Calculated properties

CS2 in P42/mnm, tetragonal was studied in r2SCAN+rVV10, where its mean atomic volume equals 26.4 Å³ per atom.
LaMoN3 in P21/m, monoclinic was studied in r2SCAN meta-GGA, where its mean atomic volume equals 16.9 Å³ per atom.
Fe9Co2Pd in P4/mmm was studied in r2SCAN meta-GGA, where its mean atomic volume equals 12.0 Å³ per atom.
Within PET-OMat-S (machine-learned potential), MgHCl in P63/mmc, hexagonal ((11-20)-plane biaxial strain: +2.25%) is found to have a mean atomic volume of 20.5 Å³ per atom.
Ni3Si in Pm-3m (+1% biaxial strain in the (110) plane) was studied in AM05, where its mean atomic volume equals 10.5 Å³ per atom.
Ir2PdSi2 in P4/mbm, tetragonal was studied in GGA-PBEsol, where its mean atomic volume equals 13.6 Å³ per atom.
Within GGA-PBEsol, Fr8ZrTiTe8 in Amm2 is found to have a mean atomic volume of 50.4 Å³ per atom.
GeSiC3 in R3m, rhombohedral was studied in rev-vdW-DF2, where its mean atomic volume equals 10.6 Å³ per atom.
IrCo5 in P-62m was studied in DFT-LDA, where its mean atomic volume equals 10.6 Å³ per atom.
Within HSE06 hybrid DFT, TaTiSi4 in P2/c, monoclinic ((100)-plane biaxial strain: -0.75%) is found to have a mean atomic volume of 14.0 Å³ per atom.
ordered AgBSTe0.5Se0.5 in C2, monoclinic was studied in rev-vdW-DF2, where its mean atomic volume equals 18.6 Å³ per atom.
Within WC, CrCo4Ga3 in P4/mmm, tetragonal is found to have a mean atomic volume of 11.5 Å³ per atom.
Pb2HgSeTe2 in I4/mmm, tetragonal was studied in HSE06 hybrid DFT, where its mean atomic volume equals 32.2 Å³ per atom.
Within PET-MAD-S 1.6 (machine-learned potential), alpha-quartz GeO2 in P3121, trigonal is found to have a mean atomic volume of 13.7 Å³ per atom. Measurements on GeO2 (P3121) find a volume of 13.54 Å³/atom (298 K, diffraction).
HgSc2Zr in P4/mmm, tetragonal was studied in r2SCAN meta-GGA, where its mean atomic volume equals 22.7 Å³ per atom.
Within SevenNet-l3i5 (machine-learned potential), Na2NbVS4 in P-6m2, hexagonal is found to have a mean atomic volume of 17.5 Å³ per atom.
Sc3Sb2Te in P63/mmc, hexagonal was studied in MACE-MPA-0 (machine-learned potential), where its mean atomic volume equals 25.7 Å³ per atom.
La4RhAg3 in Pmm2, orthorhombic ((100)-plane biaxial strain: -2.25%) was studied in r2SCAN+D3(BJ), where its mean atomic volume equals 26.6 Å³ per atom.
Within r2SCAN+rVV10, WNbTe4 in Cmm2 is found to have a mean atomic volume of 26.8 Å³ per atom.
BeHgSi2N4 in C222, orthorhombic was studied in PET-MAD-S 1.6 (machine-learned potential), where its mean atomic volume equals 15.1 Å³ per atom.
MgHf3N4 in I4/mmm, tetragonal was studied in GGA-PBEsol, where its mean atomic volume equals 11.1 Å³ per atom.
Within rev-vdW-DF2, ordered GeSe0.5Te0.5 in Cm, monoclinic is found to have a mean atomic volume of 25.9 Å³ per atom.
LuTeSe2O in P4/nmm, tetragonal was studied in r2SCAN meta-GGA, where its mean atomic volume equals 21.8 Å³ per atom.
Within r2SCAN meta-GGA, PtCo2CuRuAl5 in Cm, monoclinic is found to have a mean atomic volume of 13.8 Å³ per atom.